DFT results

Zn2F3I (Cm)
functional: rVV10
CBM effective mass: 0.40 m0

ZrMg3 (P4/mmm)
functional: hybrid DFT (HSE06)
electronic density of states near the Fermi level (within about 0.2 eV): 0.521 states/eV per atom
average Fermi velocity: 5.785 10⁵ m/s

FrRb3TeSe (I212121)
functional: PBEsol+SOC
calculated VBM–CBM gap: 1.4 eV

SnThTl2S4 (P2/m)
functional: vdW-DF-cx
remark: doubtful: it includes the strain energy of another functional's geometry
formation energy from the elements: -1.1 eV/atom

orthorhombic tridymite (silicon dioxide) (C2221)
functional: Vashishta (force field)
V/N: 14 Å3/atom
measured: volume = 15.08 Å³/atom (diffraction)

K4NiP2S8 (P-1)
functional: HISS+SOC
V/N: 27 Å3/atom

Ba2NI (R-3m)
functional: DFT-PBEsol
CBM effective mass: 0.53 m0

LiSrAs (P63/mmc)
functional: DFT-PBEsol
remark: without LO-TO splitting
highest optical phonon frequency at Γ: 392 1/cm

B27 titanium monosilicide
functional: DFT (r2SCAN)
lowest zone-center optical phonon frequency (negative if imaginary): 174.0 1/cm

TiPbF6 (Fm-3m)
functional: DFT-PBEsol
calculated direct band gap: 3.873 eV

Mo4W3Nb2 (P-3m1)
functional: DFT (r2SCAN)
formation energy from the elements: -0.1 eV/atom

Ru6Hf2B (Fm-3m)
functional: hybrid DFT (HSE06)
B0: 268 GPa

delafossite silver aluminum oxide (R-3m), -0.5% biaxial strain parallel to (0001)
functional: DFT (LDA)
V/N: 11 Å3/atom
measured: unstrained AgAlO2 (P63/mmc): volume = 11.09 Å³/atom (diffraction)

Cd4S2SeTe (I-42m)
functional: SevenNet-l3i5 (machine-learned potential)
lowest zone-center optical phonon frequency (negative if imaginary): 44.40 1/cm

Mg2AgGaTe4 (I-42m), +4.5% uniaxial strain along [001], other dimensions held
functional: hybrid DFT (HSE06)
remark: without LO-TO splitting
highest optical phonon frequency at Γ: 248 1/cm

W2NiAl3 (R-3m)
functional: hybrid DFT (HSE06)
electronic density of states near the Fermi level (within about 0.2 eV): 0.296 states/eV per atom
Hill-averaged shear modulus GH: 144.9 GPa
VRH Young's modulus: 353.9 GPa
elastic constant C11: 385.7 GPa
elastic constant C12: 108.2 GPa
elastic constant C13: 107.6 GPa